Calculated properties

At the r²SCAN level, the S$_{\mathrm{P}}$ defect in Y$_{6}$SbP$_{2}$Se$_{3}$ (P$\bar{1}$, no. 2) (1 in every 6 substituted) shows a density of states within about 0.4 eV of the Fermi energy of 0.331 states/eV per atom.
According to DFT-LDA, the Cr$_{\mathrm{Fe}}$ defect (next to 4 Fe, 4 Mn and 4 Ni) in MnFe$_{2}$Ni$_{2}$ (P4/mmm, no. 123) (25% Cr doping) has a density of states within about 0.4 eV of the Fermi energy of 1.380 states/eV per atom, a DOS spin polarization near E$_{F}$ of 0.77 %, a total spin magnetic moment of the cell of 12.61 Bohr magnetons and a largest local spin magnetic moment μ$_{spin}$ of 2.550 Bohr magnetons.
At the vdW-DF-cx level, LaAg4Zn8 (C2/m) shows a density of states within about 0.4 eV of the Fermi energy of 0.456 states/eV per atom.
At the optPBE-vdW level, the neutral B$_{\mathrm{i}}$ defect in CaPtGa (P$\bar{6}$m2, no. 187) (36-atom simulation cell) shows a density of states within about 0.4 eV of the Fermi energy of 0.544 states/eV per atom.
At the BEEF-vdW level, Ag8AlGa5 (Pm) shows a density of states within about 0.4 eV of the Fermi energy of 0.296 states/eV per atom.
According to HSE, the neutral Au$_{\mathrm{Cu}}$ defect in Pd$_{5}$Au$_{2}$Cu (Pbam, no. 55) (32-atom simulation cell) has a density of states within about 0.4 eV of the Fermi energy of 0.569 states/eV per atom.
At the optB88-vdW level, the neutral O$_{\mathrm{i}}$ defect in TiCuAl$_{5}$ (R3m, no. 160) (28-atom simulation cell) shows a density of states within about 0.4 eV of the Fermi energy of 0.545 states/eV per atom.
At the HSE level, the neutral V$_{\mathrm{Sc}}$ defect (8-fold site) in Sc$_{5}$Ir$_{3}$ (P6$_{3}$/mcm, no. 193) (32-atom simulation cell) shows a density of states within about 0.4 eV of the Fermi energy of 0.532 states/eV per atom.
According to GGA-PBEsol, a neutral La-on-Sr antisite in SrLa2InN (P4/mmm) (30-atom cell) has a density of states within about 0.4 eV of the Fermi energy of 0.615 states/eV per atom.
At the r²SCAN level, Y substituting for Sc (next to 12 Ga) in Sc3Cu2Ga9 (Immm) (16.7% Y) shows a density of states within about 0.4 eV of the Fermi energy of 0.321 states/eV per atom.
At the r2SCAN+SOC level, the neutral V$_{\mathrm{Pd}}$ defect (site 3 of 4) in Pd$_{3}$Bi (Pmma, no. 51) (32-atom simulation cell) shows a density of states within about 0.4 eV of the Fermi energy of 0.518 states/eV per atom.
At the LAK level, Pb$_{4}$Sb$_{2}$O (I4mm, no. 107) shows a density of states within about 0.4 eV of the Fermi energy of 0.167 states/eV per atom.
At the r²SCAN level, MgV$_{2}$O$_{4}$ (I4$_{1}$/amd, no. 141) shows a density of states within about 0.4 eV of the Fermi energy of 0.448 states/eV per atom and a largest local spin magnetic moment μ$_{spin}$ of 1.562 Bohr magnetons. Experimentally, it has an ordered moment of 0.7 μB (for V, neutron diffraction).
At the DFT-LDA level, the neutral V$_{\mathrm{Al}}$ defect (2-fold site) in RhAl$_{5}$ (I4/mcm, no. 140) (48-atom simulation cell) shows a density of states within about 0.4 eV of the Fermi energy of 0.371 states/eV per atom.
At the GGA-PBEsol level, La substituting for Ca in CaSi2 (I41/amd) (1 in 10) shows a density of states within about 0.4 eV of the Fermi energy of 0.283 states/eV per atom.
According to r²SCAN, the Ta$_{\mathrm{Sc}}$ defect (4-fold site) in Sc$_{5}$Co$_{2}$Te (Fmmm, no. 69) (1 in every 20 substituted) has a density of states within about 0.4 eV of the Fermi energy of 0.820 states/eV per atom.
At the AM05 level, the I$_{\mathrm{Te}}$ defect in Sc$_{10}$Sb$_{3}$Te$_{3}$ (P$\bar{6}$2m, no. 189) (1 in every 6 substituted) shows a density of states within about 0.4 eV of the Fermi energy of 0.838 states/eV per atom.
At the HSE level, CuMn$_{2}$S$_{4}$ (I4$_{1}$/amd, no. 141) shows a density of states within about 0.4 eV of the Fermi energy of 0.300 states/eV per atom, a DOS spin polarization near E$_{F}$ of 99.54 % and a largest local spin magnetic moment μ$_{spin}$ of 3.944 Bohr magnetons.
At the GGA-PBEsol level, the Ir$_{\mathrm{Cu}}$ defect in triclinic copper(II) tungstate (1 in every 4 substituted) (remark: not the ground state) shows a density of states within about 0.4 eV of the Fermi energy of 0.410 states/eV per atom, a DOS spin polarization near E$_{F}$ of -50.07 %, a total spin magnetic moment of the cell of 1.997 Bohr magnetons and a largest local spin magnetic moment μ$_{spin}$ of 0.452 Bohr magnetons.
At the GGA-PBEsol level, Ca$_{2}$Ir$_{4}$CuGe$_{3}$ (C222, no. 21) shows a density of states within about 0.4 eV of the Fermi energy of 0.394 states/eV per atom.
According to r2SCAN+rVV10, Pt$_{4}$SSe$_{4}$Te$_{3}$ (Cm, no. 8) has a density of states within about 0.4 eV of the Fermi energy of 0.267 states/eV per atom.
At the HSE level, SrMgAu$_{2}$Ga$_{2}$ (P$\bar{3}$m1, no. 164) (remark: doubtful) shows a density of states within about 0.4 eV of the Fermi energy of 0.338 states/eV per atom.
According to r2SCAN+D3(BJ)-ATM, the neutral Ta$_{\mathrm{Sn}}$ defect in TaSn$_{2}$ (P3$_{1}$12, no. 151) (27-atom simulation cell) has a density of states within about 0.4 eV of the Fermi energy of 0.407 states/eV per atom.
According to SOGGA, Ag$_{2}$GeSbS$_{4}$ (Pmn2$_{1}$, no. 31) has a density of states within about 0.4 eV of the Fermi energy of 0.138 states/eV per atom.